DFT results

formula	space group	functional	remark	highest zone-center phonon [cm-1]	experiment
ZrPt3Si2	#191	PET-OMat-S (machine-learned potential)	without LO-TO splitting	404	-
MgAs2	I4122	PET-MAD-S 1.6 (machine-learned potential)	without LO-TO splitting	281	-
Pt3Sn2Pb	R32	PET-OMat-S (machine-learned potential)	without LO-TO splitting	171	-
vanadium pentoxide	#2	HSE06+D3(BJ)	without LO-TO splitting	1100	V2O5 (Pmmn): highest zone-centre phonon = 992 cm⁻¹ (Raman spectroscopy)
NaLaVO4	#129	SevenNet-0 (machine-learned potential)	not the ground state; without LO-TO splitting	872	-
PbCdSnTe3	#156	GGA-PBEsol	without LO-TO splitting	129	-
Zr2GeAsTe2	#115	rVV10	without LO-TO splitting	219	-
Ti3S2Se4	#164	rev-vdW-DF2	without LO-TO splitting	364	-